[DFT-PBEsol] Al5As3PSb in Cm (remark: doubtful): low-frequency dielectric constant = 11.9
[DFT-PBEsol] RbK2TeH in P4/mmm: low-frequency dielectric constant = 12.0
[DFT-PBEsol] Ra2TeH2 in I4/mmm: low-frequency dielectric constant = 13.1
[DFT-PBEsol] lutetium fluoride in Pm-3m: low-frequency dielectric constant = 6.4; vs observed: LuF3 (Pnma): static permittivity 9.093 (along a, 295 K, polarized infrared reflectance)
[r²SCAN+D3(BJ)] RbZn2BO3Cl2 in R32: low-frequency dielectric constant = 4.7
[DFT-PBEsol] Li3Lu3SeS5 in Cm: low-frequency dielectric constant = 18.1
[DFT-PBEsol] Zn4Si3GeO12 in R3: low-frequency dielectric constant = 21.2
[DFT-PBEsol] YSc2InN4 in Imma (remark: doubtful): low-frequency dielectric constant = 52.6